| compound | space group | system | functional | remark | result | experiment |
|---|---|---|---|---|---|---|
| Cs2TlSb | P21/m | (010) surface, 4.7 Å film | r2SCAN | - | electron affinity 1.53 eV | - |
| ordered FeTe$_{0.25}$Se$_{0.75}$S | Cm, monoclinic | - | r2SCAN | - | volume 15.7 Å³/atom | - |
| Ca$_{2}$IrCuN (calcium iridium copper nitride) | P4/mmm, tetragonal | antimony-on-iridium substitution (SbIr), 1 out of 6 | r2SCAN+SOC | - | density of states within about 0.4 eV of the Fermi level 0.324 states/eV per atom | - |
| Cs2Rb2HgBi2 | R-3m | (11-20) surface, 15.9 Å film | LDA | doubtful: it includes the strain energy of another functional's geometry | surface energy 0.24 J/m2 | - |
| intermetallic Ag$_{3}$Cu$_{2}$Al$_{2}$ | R3m, rhombohedral | - | PET-MAD-S 1.6 (machine-learned potential) | - | bulk modulus 99 GPa | - |
| infinite-layer CuBaO$_{2}$ | - | neutral barium vacancy (VBa), supercell of 32 atoms | r2SCAN | - | mean outward shift of the defect site's first shell of neighbours 0.109 Å; largest shift of a host atom 0.112 Å | - |
| Bi4Ta2O11 | P-1 | Se substituting for O (site 4 of 11), 1 in 22 | HSE06 | - | lattice constant a 6.831 Å; lattice constant b 7.707 Å; lattice constant c 9.951 Å; mean distance from the doped site to its nearest neighbour 2.599 Å; change in volume per atom 2.969 % | - |
| MgPt7Sb2P2 | C2/m | Ge substituting for Sb, 1 in 8 | HSE12s | - | density of states within about 0.4 eV of the Fermi level 0.343 states/eV per atom | - |
| RhFeNi$_{2}$O$_{6}$ (rhodium iron nickel oxide) | R3, rhombohedral | - | r2SCAN+rVV10 | - | calculated gap between filled and empty levels 0.016 eV | - |
| intermetallic CePdIn$_{4}$ | Cmcm, orthorhombic | - | PBEsol | - | lattice constant a 4.512 Å; lattice constant b 16.80 Å; lattice constant c 7.180 Å; density 8.613 g/cm³; mean distance to the nearest neighbour 2.795 Å; shortest distance between two atoms 2.626 Å | a = 4.535, b = 16.856, c = 7.308 Å (single crystal, single-crystal X-ray diffraction, on the paper's own axes) |
| In2GaPSb2 | I-4m2 | - | PBEsol | - | calculated gap between filled and empty levels 0.000 eV | - |
| ordered Y$_{2}$Si$_{0.5}$Ge$_{0.5}$S | I$\bar{4}$m2, tetragonal | - | PBEsol | - | bulk modulus 82 GPa | - |
| CdAlInO4 | Imma | - | SCAN+rVV10 | - | mean electron mass 0.25 m_e | - |
| ordered CoAs$_{0.25}$Sb$_{0.75}$ | Pmm2, orthorhombic | gallium-on-antimony substitution (GaSb) (site 2 of 3), 1 out of 12 | PBEsol | - | density of states within about 0.4 eV of the Fermi level 0.714 states/eV per atom | - |
| Hf$_{5}$Si$_{3}$ (hafnium silicide) | P6$_{3}$/mcm, hexagonal | copper-on-silicon substitution (CuSi), 1 out of 12 | PBEsol | doubtful | substitution energy 1.99 eV | - |
| intermetallic AgAl | Pmmn, orthorhombic | - | PBEsol | - | density of states within about 0.2 eV of the Fermi level 0.234 states/eV per atom; mean Fermi velocity 8.609 10⁵ m/s | - |
| intermetallic Cu$_{3}$Sn | P6$_{3}$/mmc, hexagonal | manganese-on-copper substitution (MnCu), 1 out of 18 | r2SCAN+rVV10 | - | density of states within about 0.4 eV of the Fermi level 0.281 states/eV per atom; spin polarisation near the Fermi level -3.89 %; net spin moment of the cell 3.948 μB; largest spin moment on one atom 3.917 μB | - |
| ordered In$_{0.25}$Ga$_{0.25}$Al$_{0.5}$N | I$\bar{4}$2m, tetragonal | neutral indium on the aluminum site (InAl), relative to the pure elements, supercell of 40 atoms | HSE06 | - | defect formation energy 3.31 eV | - |
| ordered GaP$_{0.5}$As$_{0.5}$ | Pmc2$_{1}$, orthorhombic | - | r2SCAN | - | elastic Debye temperature 393.5 K | - |
| Ti$_{6}$Ga$_{2}$N (titanium gallium nitride) | P4/mmm, tetragonal | neutral nitrogen vacancy (VN), relative to the pure elements, supercell of 36 atoms | PBEsol | - | defect formation energy 4.10 eV | - |
| BaSr2Ti3O9 | P-3m1 | - | mBJ | - | calculated widest gap near the Fermi level 2.788 eV; calculated gap between filled and empty levels 2.788 eV | - |
| CsGaH4 | Pnma | neutral Cs interstitial, 48-atom cell | HSE06 | doubtful | net spin moment of the cell 1 μB | - |
| In$_{2}$Zn$_{3}$Ge$_{3}$N$_{8}$ | Cmm2, orthorhombic | neutral zinc on the germanium site (ZnGe) (site 1 of 2), relative to the pure elements, supercell of 32 atoms | r2SCAN | - | defect formation energy 0.00 eV | - |
| intermetallic ScPdSn | P$\bar{6}$2c, hexagonal | nickel-on-palladium substitution (NiPd) (10-fold site), 1 out of 12 | PBEsol | - | substitution energy 0.77 eV | - |
| (110)-oriented intermetallic Co$_{4}$ZnGa$_{3}$ surface | P4/mmm, tetragonal | 6.0 Å thick film | HISS | doubtful: it includes the strain energy of another functional's geometry | surface energy -0.22 J/m2 | - |
| NiNbO$_{4}$ (nickel niobium oxide) | I4$_{1}$md, tetragonal | (110)-oriented surface, 9.3 Å thick film | r2SCAN | - | ionization energy 7.50 eV | - |
| Pd$_{4}$P (palladium phosphide) | I4$_{1}$/a, tetragonal | (110)-oriented surface, 7.2 Å thick film | LDA | - | calculated band gap 0.00 eV | - |
| intermetallic ZrNbW$_{4}$ | F$\bar{4}$3m, cubic | hafnium-on-tungsten substitution (HfW), 1 out of 16 | LDA | - | density of states within about 0.4 eV of the Fermi level 0.532 states/eV per atom | - |
| HPN$_{2}$ | P2$_{1}$2$_{1}$2$_{1}$, orthorhombic | neutral nitrogen vacancy (VN) (3-fold site), supercell of 32 atoms | LDA | - | net spin moment of the cell 1 μB; largest spin moment on one atom 0.523 μB | - |
| VMo4Si3 | I4/mcm | (101) surface, 6.4 Å film | r2SCAN | - | surface energy 2.54 J/m2 | - |
| ordered Cd$_{1.5}$Zn$_{0.5}$SnO$_{4}$ | Pm, monoclinic | neutral tin vacancy (VSn) (site 1 of 2), supercell of 28 atoms | r2SCAN+D3(BJ) | doubtful | calculated widest gap near the Fermi level 0.356 eV | - |
| In$_{2}$CaTe$_{2}$S$_{2}$ | C2, monoclinic | - | HSE06 | - | volume 31.6 Å³/atom | - |